Computed values

| Compound | Space group | Case | Functional | Remark | Result | experimental value |
|---|---|---|---|---|---|---|
| tetragonal Sr2CuO4 | I4/mmm, tetragonal | external pressure of 16 GPa | HSE06 | - | min. optical phonon freq. at Γ (imag. as negative) 145.9 cm^-1 | - |
| chalcopyrite-type CuPN2 | - | +2.4% axial strain in the [001] direction | HSE06+BSE | - | n(589 nm) with excitonic effects 2.427 | - |
| rhombohedral Sc2Ru3Ir | R-3m, rhombohedral | with the lattice vectors of Sc2Fe3Ir | PBEsol+DMFT | - | theoretical electronic band gap 0.00 eV | - |
| cubic HfAuSn | F-43m, cubic | - | HSE06 | - | elastic tensor component C44 35.53 GPa; polycrystalline Poisson's ratio ν (Hill average) 0.385; speed of sound (longitudinal, polycrystalline) 3.644 km s⁻¹; transverse elastic wave velocity in the polycrystal 1.578 km s⁻¹; Debye temperature from elastic wave velocities 188.1 K | - |
| tetragonal KAuS2 | P4/mbm, tetragonal | - | PBEsol | - | bulk elastic modulus 27 GPa | - |
| monoclinic Cs2CaZn2Se3S | Cm, monoclinic | - | PET-OMat-S (machine-learned potential) | - | Hill-averaged shear modulus G_H 16.32 GPa; aggregate Young's modulus Y (VRH) 39.85 GPa; polycrystalline Poisson's ratio ν (Hill average) 0.221; speed of sound (longitudinal, polycrystalline) 3.239 km s⁻¹; transverse elastic wave velocity in the polycrystal 1.939 km s⁻¹; Debye temperature from elastic wave velocities 205.6 K | - |
| CsH2SI | Pmma | - | r2SCAN | without LO-TO splitting | highest optical phonon frequency at Γ 2498 cm^-1 | - |
| cubic NbW | Fd-3m, cubic | - | r2SCAN | - | electronic DOS in a window of about ±0.2 eV centered on the Fermi energy 0.650 states/eV per atom; average electron speed at the Fermi level 7.293 10⁵ m/s; direction-averaged Drude plasma frequency 7.981 eV; ⟨ρλ⟩ (orientational average) 6.764 10⁻¹⁶ Ω m²; total-energy difference E − E_Cmmm -21.12 meV per atom | - |
| wolframite-type ZnMoO4 | - | - | LC-ωPBE | - | V/N 10.9 Å³/atom | ZnMoO4 (P-1): volume 14.27 Å³/atom (diffraction) |
| orthorhombic InGaAl2P4 | Amm2, orthorhombic | - | r2SCAN | - | theoretical electronic band gap 1.72 eV | - |
| tetragonal AlB3N4 | P-4m2, tetragonal | external pressure of 6 GPa | PBEsol | - | min. optical phonon freq. at Γ (imag. as negative) 278.3 cm^-1; average lattice thermal conductivity at room temperature 255.9 W/mK; κ_lat ⊥ c at room temperature 302.0 W/mK; κ_L,c(300 K) 163.8 W/mK; direction-averaged lattice contribution to the thermal conductivity at room temperature with every element isotopically pure 284.6 W/mK | - |
| orthorhombic ordered NbW0.5Mo0.5 | Pmmm, orthorhombic | - | LDA | - | electronic DOS in a window of about ±0.2 eV centered on the Fermi energy 0.593 states/eV per atom; average electron speed at the Fermi level 7.597 10⁵ m/s | - |
| cubic AlVO4 | F-43m, cubic | external pressure of 3 GPa | G0W0+BSE | - | lowest direct exciton binding energy 2.831 eV; energy of the first bright exciton 4.353 eV; n(589 nm) with excitonic effects 1.598 | - |
| orthorhombic Mg2Ni4As3P | Amm2, orthorhombic | - | PET-OMat-S (machine-learned potential) | - | highest zone-center phonon frequency of the computed cell 385.2 cm^-1 | - |
| ZrRu2Ge | Fm-3m | - | LDA | - | electronic DOS in a window of about ±0.2 eV centered on the Fermi energy 0.083 states/eV per atom | - |
| monoclinic Ba2N2F | C2/c, monoclinic | (001)-plane biaxial strain: +2% | HSE06 | doubtful: a missing or small moment may come from starting with too little spin, or none | electronic DOS in a window of about ±0.2 eV centered on the Fermi energy 0.151 states/eV per atom | - |